β′-MoO₃ ((001)-plane biaxial strain: +1%, cell clamped out of plane) was studied in DFT (LDA), where its calculated lowest direct bandgap equals 1.166 eV. Measurements on MoO3 (orthorhombic alpha-MoO3, Pnma) find a smallest direct gap of 3.2 eV (nanostructure, diffuse reflectance spectroscopy). Within GW (G₀W₀@PBE), InBN₂ [R3m] is found to have a calculated lowest direct bandgap of 1.622 eV. AlBiFe₂O₆ [R3] (constrained to the ScBiFe₂O₆ lattice) was studied in revTPSS, where its calculated lowest direct bandgap equals 0.966 eV. CuPt-ordered In₂PAs ((0001)-plane biaxial strain: -2%) was studied in DFT-r2SCAN, where its calculated lowest direct bandgap equals 0.597 eV.